DFT-LDA gives AlCFeSc₂ in P4/mmm, tetragonal (pressure: 6 GPa) a volume of 13.7 Å³ per atom.

PET-MAD-S 1.6 (machine-learned potential) predicts that Al₄Co₃Pt in P4/mmm, tetragonal has a volume of 12.1 Å³ per atom.

r2SCAN+D3(BJ) predicts that C₆H₇FO₃ in P1, triclinic (pressure: 4 GPa) has a volume of 7.0 Å³ per atom. When C6H7FO3 (P1) at ambient pressure is measured, the volume is 8.39 Å³/atom (150 K, diffraction).

WC gives O₆SnSr₂Zr in P4/mmm, tetragonal a volume of 13.9 Å³ per atom.

SevenNet-0 (machine-learned potential) gives ordered Cd₀.₅Zn₀.₅Te in Amm2, orthorhombic a volume of 28.4 Å³ per atom.

r2SCAN+D3(BJ) gives C₁₈H₁₀Cl₂O₂S₂ in P1̄, triclinic (pressure: 1.5 GPa) a volume of 10.1 Å³ per atom. Experimentally, C18H10Cl2O2S2 (P-1) at ambient pressure has a volume of 11.20 Å³/atom (130 K, diffraction).

GGA-PBEsol gives AsCsCu in C2/m, monoclinic ((100) in-plane biaxial strain of -1%) a volume of 29.6 Å³ per atom.

SevenNet-l3i5 (machine-learned potential) predicts that LuV₂ in P6/mmm, hexagonal has a volume of 18.4 Å³ per atom.

PET-MAD-S 1.6 (machine-learned potential) predicts that F₆Li₂Sn in P321, trigonal has a volume of 11.2 Å³ per atom.

r2SCAN meta-GGA gives CTa in P6₃/mmc, hexagonal a volume of 13.1 Å³ per atom. When CTa (Fm-3m) is measured, the volume is 11.04 Å³/atom (diffraction).

r2SCAN meta-GGA predicts that BLiSe₂ in I4̄2d, tetragonal (under uniaxial strain of -1.5% in the [001] direction) has a volume of 17.7 Å³ per atom.

BEEF-vdW gives VSn2 in P6222 a volume of 20.2 Å³ per atom. As measured, VSn2 (Fddd) has a volume of 20.24 Å³/atom (diffraction).

MACE-MPA-0 (machine-learned potential) gives BaSr2CaSn2Ti2O12 in R3m a volume of 13.2 Å³ per atom.

r2SCAN meta-GGA predicts that antiperovskite Sc3InN in Pm-3m has a volume of 17.8 Å³ per atom. As measured, it has a volume of 17.60 Å³/atom (diffraction).

EAM (force field) gives Co₂FeTi₂ in Immm, orthorhombic (under uniaxial strain of +2% in the [001] direction) a volume of 14.3 Å³ per atom.

r2SCAN meta-GGA gives OsRh₈Ru in P2/m, monoclinic a volume of 13.7 Å³ per atom.

r2SCAN+rVV10 predicts that IrCo2NiGe4 in Pm has a volume of 13.7 Å³ per atom.

SevenNet-l3i5 (machine-learned potential) predicts that Ag₅Na₇O₁₆Sb₄ in P2, monoclinic has a volume of 13.8 Å³ per atom.

r2SCAN meta-GGA predicts that Mg2SnHg2S5 in R3m has a volume of 20.4 Å³ per atom.

CHGNet 0.3.0 (machine-learned potential) gives ordered Cu₂Zn₀.₅Cd₀.₅GeSSe₃ in Cm, monoclinic (pressure: 1.5 GPa) a volume of 21.7 Å³ per atom.

SevenNet-l3i5 (machine-learned potential) gives C₅MoSi₃Ta in R3m, rhombohedral a volume of 11.7 Å³ per atom.

PET-OMAD-S (machine-learned potential) predicts that ZrRhAl in P-62m has a volume of 16.8 Å³ per atom.

r2SCAN meta-GGA predicts that AgAsCa in I4₁md, tetragonal has a volume of 23.4 Å³ per atom. Experiment gives AgAsCa (P-62m) a volume of 21.32 Å³/atom (diffraction).

PET-OMAD-S (machine-learned potential) gives CW in P4/nmm, tetragonal ((100) in-plane biaxial strain of +1.5%) a volume of 10.4 Å³ per atom. In the lab, unstrained CW (P-6m2) shows a volume of 10.38 Å³/atom (300 K, diffraction).

GGA-PBEsol predicts that BrF₂Na in R3̄m, rhombohedral has a volume of 18.2 Å³ per atom.

r2SCAN+rVV10 predicts that V2Cr4C3N3 in P3m1 has a volume of 8.2 Å³ per atom.

SCAN predicts that O₄SnTi in Cc, monoclinic has a volume of 23.7 Å³ per atom.

GGA-PBEsol predicts that Ag₇Pd₂ in I4/mmm, tetragonal has a volume of 16.1 Å³ per atom.

PET-OMat-S (machine-learned potential) predicts that Co₇Fe₂Pt₃ in Cm, monoclinic ((001) in-plane biaxial strain of -1%) has a volume of 12.2 Å³ per atom.

SevenNet-0 (machine-learned potential) gives Ag₄AuNiSn₂ in Amm2, orthorhombic a volume of 18.4 Å³ per atom.

r2SCAN meta-GGA gives ordered PbS₀.₂₅Te₀.₇₅ in R3̄m, rhombohedral ((0001) in-plane biaxial strain of -3%) a volume of 31.7 Å³ per atom.

PET-MAD-S 1.6+D3(BJ) (machine-learned potential) gives S in P1̄, triclinic (pressure: 1 GPa) a volume of 24.2 Å³ per atom. As measured, S (Fddd) at ambient pressure has a volume of 25.78 Å³/atom (diffraction).